First-principles data

hexagonal ScCo₃B₂ (P6/mmm) / PBE / cell volume per atom: 10.2 Å3/atom [experiment: volume = 10.27 Å³/atom (diffraction)]
hexagonal SiC (P6₃mc), started as P63mc (form 1) / LDA (remark: doubtful: it includes the strain energy of another functional's geometry) / formation energy per atom: -0.27 eV per atom [experiment: SiC (3C, F-43m): formation enthalpy = -62.7 kJ/mol (298 K)]
rhombohedral ordered AgLiTa₁.₅Nb₀.₅O₆ (R3), on the lattice of Na2Li2Ta3NbO12 / PBE / calculated min. direct gap: 2.118 eV
monoclinic ordered Ta₀.₅Nb₀.₅N (C2), -1.2% uniaxial strain along [100] / PBE / cell volume per atom: 10.8 Å3/atom
MnNiF4 (Cmmm) / RPBE (remark: doubtful: it includes the strain energy of another functional's geometry) / formation energy per atom: -1.97 eV per atom
tetragonal Sr₂TiMoO₆ (P4/mmm) / CHGNet 0.3.0 (machine-learned potential) (remark: without LO-TO splitting) / highest phonon wavenumber at q = 0 (without LO–TO splitting): 611 cm^-1
trigonal Ag₂MnSiO₄ (P-3m1), +4.5% biaxial strain in the (0001) plane / PBE+D3(BJ) / net magnetization: 0.35 μB/atom
tetragonal TaPdGe (P4/nmm) / PBE / formation energy per atom: -0.20 eV per atom
rhombohedral ordered PbS₀.₅Se₀.₅ (R-3m) / PBEsol / a: 4.244 angstrom / cell parameter along the c axis: 20.79 angstrom / density ρ: 8.071 g/cc / average distance from each atom to its closest neighbor: 2.982 angstrom
trigonal GeBi₃SbS₇ (P3m1) / rVV10 / electron band mass: 0.24 m_0
LaFe4P12 (Im-3), +1% biaxial strain in the (001) plane / PBEsol / cell volume per atom: 13.9 Å3/atom [experiment: unstrained LaFe4P12 (Im-3): volume = 14.13 Å³/atom (diffraction)]
tetragonal InLiO (P4/mmm), +1.6% biaxial strain in the (110) plane / PBE / average DOS within approximately ±0.2 eV of the Fermi level: 0.144 states/eV per atom
wurtzite InP (P6₃mc) / PBE+D3(BJ) / cell volume per atom: 25.8 Å3/atom [experiment: InP (F-43m): volume = 25.41 Å³/atom (diffraction)]
orthorhombic Pt₂TaSi (Pmc2₁), +1.5% uniaxial strain along [001], other dimensions held / PBE / calculated band gap: 0.00 eV
LaAlSe3 (P63/mmc) / PBEsol / formation energy per atom: -1.27 eV per atom
tetragonal CaMgTi₂P₄ (P4/mmm) / WC / average DOS within approximately ±0.2 eV of the Fermi level: 0.335 states/eV per atom
rhombohedral LiFe₆Ge₃Si (R3m) / revTPSS (remark: doubtful: it includes the strain energy of another functional's geometry) / formation energy per atom: -0.25 eV per atom
Zr2NbV2Re (C2/m), +3% biaxial strain in the (010) plane / PBEsol / cell volume per atom: 17.5 Å3/atom
LiGeNbO5 (Pnma) / PBE (remark: doubtful) / electron band mass: 1.87 m_0
tetragonal Gd₂AuGa₇ (P4mm) / PBE+U / maximum site-projected spin moment: 6.940 Bohr magnetons
WTiSe₄, 2D form / vdW-DF-C09 / work function: 5.74 eV
Be2RuPt (P4/mmm), at 2 GPa / PBEsol / a: 2.765 angstrom / cell parameter along the c axis: 5.603 angstrom / density ρ: 12.18 g/cc / average distance from each atom to its closest neighbor: 2.391 angstrom / shortest center-to-vertex distance in the Ru coordination polyhedron: 2.377 angstrom / longest center-to-vertex distance in the Ru coordination polyhedron: 2.377 angstrom
cubic NbAg (Pm-3m) / MACE-MPA-0 (machine-learned potential) / formation energy per atom: 0.54 eV per atom
trigonal NbSnTe₄ (P3m1), -0.75% biaxial strain in the (0001) plane / rVV10 / cell volume per atom: 30.9 Å3/atom